Computed values

Compound; Symmetry; Case; Theory; Remark; Result; measured
GeSiO₄; C2, no. 5; at p = 6 GPa; GW (G0W0@PBEsol); -; calculated smallest direct gap 7.264 eV; -
copper; -; -; PBE+SOC; -; "density of states within about 0.2 eV of the Fermi level 0.313 states/eV per atom; mean Fermi velocity 10.76 10⁵ m/s"; -
ZrMoN₂; P6̄m2, no. 187; ε_biax = +1.5% in the (0001) plane; PBEsol; -; volume 11.1 Å³/atom; -
In₃AlP₃As; Amm2, no. 38; -; LDA; -; density of states within about 0.2 eV of the Fermi level 0.523 states/eV per atom; -
Ge₂Si; Pmn2₁, no. 31; -4.5% strain along the [001] axis, no transverse cell relaxation; Tersoff (force field); -; "energy relative to the unstrained cell 20.12 meV/atom; uniaxial stress, positive in tension -6.713 GPa"; -
AgAlSeS; I2₁2₁2₁, no. 24; -; LDA; -; volume 21.7 Å³/atom; -
HfPtS₂Se₂; Pm, no. 6; -; PBE+D3(BJ); without LO-TO splitting; top optical phonon 327 cm-1; -
Ba₃ZrSn₂O₉; P4/mmm, no. 123; -; LAK; -; mean electron mass 0.30 m_e; -
Fe₅Co₂; Fmmm, no. 69; -; r2SCAN; -; net moment 2.40 μB/atom; -
IrCoNiAl₃; P3m1, no. 156; -; PBEsol; -; volume 12.3 Å³/atom; -
LaSbFe2O6; R32; -; PBEsol; -; "density of states within about 0.2 eV of the Fermi level 0.562 states/eV per atom; spin polarisation near the Fermi level -64.18 %; largest spin moment on one atom 2.622 μB"; -
Hf2NSe; Pmm2; on the lattice of Hf2NS; MS2; -; calculated band gap 0.00 eV; -
hexagonal nickel(II) telluride; -; -; r2SCAN; -; volume 18.3 Å³/atom; volume 18.15 Å³/atom (diffraction)
LiAgSiO3; Pmm2; -; MACE-MPA-0 (machine-learned potential); -; volume 13.3 Å³/atom; -
Sn₄S₅Se₃; -; isolated sheet, uniaxial ΔL/L_0 = -1% along the in-plane direction orthogonal to a shortest lattice vector; HSEsol; doubtful; ionization energy 6.60 eV; -
cubic PbVO₃; -; -; PBEsol; -; "density of states within about 0.2 eV of the Fermi level 0.381 states/eV per atom; spin polarisation near the Fermi level 18.56 %; largest spin moment on one atom 0.310 μB"; -